Computed values

MoAsP (Pca2_1, no. 29), +1% biaxial strain in the (001) plane
functional: r²SCAN
density of states within about 0.4 eV of the Fermi energy: 0.233 states/eV per atom
strain energy per atom: 3.243 meV atom⁻¹
average in-plane normal stress (+ tensile, − compressive): 3.245 GPa

Co4Fe4SiGe3 (P-1, no. 2)
functional: PET-OMat-S (machine-learned potential)
E_form: -0.2 eV per atom

Pt2Cu3Ga2 (R3m), +1.5% uniaxial strain along [0001]
functional: PBEsol
V/N: 14 A^3/atom

AuAgV4S8 (Cm, no. 8)
functional: r²SCAN
V/N: 19 A^3/atom

CrTi4N5 (I4/mmm, no. 139)
functional: MACE-MPA-0 (machine-learned potential)
E_form: -1.5 eV per atom

STO (I4/m, no. 87), +2% biaxial strain in the (001) plane
functional: LAK
remark: doubtful
conduction-band effective mass: 2.51 m_0
expt.: SrTiO3 (Pm-3m): electron mass 1.8 mₑ (roughly, a density-of-states mass, at light doping, below 9 K, from the electronic specific heat, on Nb-doped single crystals)

Hf5Sb4 (I4/m, no. 87)
functional: HSE06
remark: doubtful: it includes the strain energy of another functional's geometry
E_form: -0.5 eV per atom

CoPbS2 (P4/nmm, no. 129), spins ferromagnetic
functional: GAM
remark: doubtful
net spin moment: 0.2 μB/atom